First-principles data

At the DFT-LDA level, a neutral Li-on-Co antisite in LiSr2CoN2 in P42/mnm (24-atom cell) shows a computed E_gap (HOMO-LUMO) of 0.196 eV.
At the r2SCAN meta-GGA level, tetragonal La1 Ni1 Si1(1 0 0) in #109 (film 8.4 angstroms in thickness) shows a work function Φ of 3.16 eV.
According to SevenNet-0 (machine-learned potential), a B dopant on a Sn site in zinc blende Sn₀.₅Ge₀.₅ (1 out of 16) has a ΔE_sub of 1.32 eV.
At the MACE-MPA-0 (machine-learned potential) level, a Mn dopant on a Ru site in tetragonal Nb1 Ru2 Ti1 in #123 (1 out of 16) shows a ΔE_sub of -0.01 eV.
At the DFT (PBEsol) level, a (0001) surface slab of Mg3 Sn1 (ca. 13 Å thick, outermost magnesium exchanged for zinc) shows a density of electronic states g(E) within roughly 0.2 eV on either side of the Fermi level of 0.362 states/eV per atom.
At the HSE06@PBE level, 4H-PbI₂ in #186 shows a computed minimum direct band gap of 2.817 eV. When PbI2 (P63mc) is measured, the band gap is 2.49 eV (nanostructure, 27 nm, 4 K, band-edge exciton photoluminescence peak wavelength).
At the DFT (PBEsol) level, monoclinic Au3 Cd2 in #12 shows an E_form of -0.16 eV/atom.
At the r2SCAN meta-GGA level, orthorhombic Hf1 O3 Pb1 in #38 shows a V/N of 14.2 Å³/atom. When Hf1 O3 Pb1 (Pbam) is measured, the volume is 13.97 Å³/atom (diffraction).